Computed values

Calculations on cubic cesium hexachlorotitanate [Fm$\bar{3}$m] with HSE06 yield a calculated band gap of 3.58 eV. Experimentally, Cs2TiCl6 (Fm-3m) has an optical gap of 2.54 eV (film, optical absorption onset).
Calculations on rhombohedral AlY$_2$Sc$_2$N$_5$ [R3m] with PET-OMAD-S+D3(BJ) (machine-learned potential) yield an E$_f$ of -1.88 eV atom⁻¹.
Calculations on trigonal AlInN$_2$ [P3m1] (-3% uniaxial strain along [0001]) with PET-OMat-S (machine-learned potential) yield a strain energy E$_s$ of 10.47 meV per atom and a stress along the uniaxial loading direction (positive for tension) of -8.164 GPa.
With MACE-MPA-0 (machine-learned potential), we obtain for orthorhombic Co$_3$MoLi$_4$P$_4$ [Amm2] a polycrystalline shear modulus in the Voigt-Reuss-Hill approximation of 36.31 GPa and an E$_{VRH}$ of 91.83 GPa.
With optB88-vdW, we obtain for trigonal MoZrHfN$_3$ [P3m1] (+2.4% biaxial strain in the (0001) plane, other dimensions held) a calculated band gap of 0.00 eV.
Calculations on tetragonal indium monosulfide [I4/mcm] (on the lattice of InSe) with GGA-PBEsol yield an average nearest-neighbor distance of 2.722 angstrom and a mean distance between the sulfur site and the 2 closest atoms of 2.508 angstrom.
With PBE+D3(BJ), we obtain for MoReS2Se2 [P-6m2] (+3.6% biaxial strain in the (0001) plane) a perpendicular strain ε$_⊥$ along the (0001) normal of -2.978 %.
Calculations on tetragonal calcium peroxide [I4/mmm] (on the lattice of SrO2) with vdW-DF-cx yield a harmonic average of the effective mass of holes over crystal directions of 2.020 m0.
Calculations on monoclinic AlGa$_3$As$_3$Sb [Cm] with GGA-PBEsol yield a shortest bond length from As to its first coordination sphere of 2.433 angstrom and a longest center-to-vertex distance in the As coordination polyhedron of 2.497 angstrom.
With GGA-PBE, we obtain for orthorhombic HfGe$_3$O$_8$ [Cmmm] a calculated min. direct gap of 1.921 eV.
With GGA-PBE, we obtain for rhombohedral AlYSc$_2$O$_6$ [R3] (remark: doubtful) a harmonic average of the effective mass of holes over crystal directions of 2.342 m0.
With r²SCAN, we obtain for TiPtSiGe [Pmc21] (+3% biaxial strain in the (001) plane) (remark: doubtful) a longest center-to-vertex distance in the Pt coordination polyhedron of 2.646 angstrom.
With r²SCAN, we obtain for tetragonal NbRuSr$_2$O$_6$ [I4/m] (+1.6% biaxial strain in the (001) plane, other dimensions held) a near-Fermi-level density of states (DOS, window half-width ≈ 0.2 eV) of 0.316 states/eV per atom, a DOS spin polarization near E$_F$ of -99.90 %, a largest atomic spin magnetic moment of 0.800 μB, a strain energy E$_s$ of 7.524 meV per atom and an average in-plane stress (tensile positive) of 5.731 GPa.
Calculations on ScInO3 [R32] with GGA-PBE yield a harmonic average of the effective mass of holes over crystal directions of 1.455 m0.
Calculations on VWGe4 [Pmc21] with PET-OMat-S (machine-learned potential) yield an E$_f$ of -0.03 eV atom⁻¹.
Calculations on Ge3C2 [Cm] (+0.75% biaxial strain in the (001) plane) with GGA-PBE yield a lattice parameter a of 19.60 angstrom, a lattice parameter b of 3.105 angstrom, a unit-cell edge length c of 4.840 angstrom, a density ρ of 5.622 g/cm^3, an average nearest-neighbor distance of 1.957 angstrom and a shortest bond length from C to its first coordination sphere of 1.498 angstrom.
With MACE-MPA-0 (machine-learned potential), we obtain for BeSO4 [I-4] (-3% uniaxial strain along [110]) a mean atomic volume of 12.1 Å³ per atom. In experiments on unstrained BeSO4 (I-4), the volume is 11.59 Å³/atom (diffraction).
Calculations on tetragonal SnMgSeTe [P4/mmm] (-0.75% uniaxial strain along [110]) with PET-OMat-S (machine-learned potential) yield a strain energy E$_s$ of 0.537 meV per atom and a stress along the uniaxial loading direction (positive for tension) of -0.835 GPa.
Calculations on trigonal Nb$_6$CN$_2$ [P$\bar{3}$m1] (-1% biaxial strain in the (0001) plane) with GGA-PBEsol yield a mean atomic volume of 13.3 Å³ per atom.
With GW (G₀W₀@PBE), we obtain for Li2TaNbO6 [R3] a calculated band gap of 5.04 eV.
With GGA-PBE, we obtain for Ti2Ta2Co5Ni [P4/mmm] an E$_f$ of -0.22 eV atom⁻¹.
Calculations on HfCrN2 [P-3m1] with GGA-PBEsol yield a mean atomic volume of 10.3 Å³ per atom.
Calculations on cubic boron nitride [F$\bar{4}$3m] (at 3 GPa) with GW (G₀W₀@LDA) yield a calculated min. direct gap of 11.06 eV. As measured, BN (hexagonal (h-BN), P63/mmc) has a smallest direct gap of 6.4 eV (film, 300 K, photocurrent spectroscopy).
Calculations on zinc-blende aluminum arsenide with GGA-PBEsol yield a static dielectric constant ε$_0$ of 11.6. When AlAs (F-43m) is measured, the static permittivity is 10.06 (300 K, derived from the measured refractive index).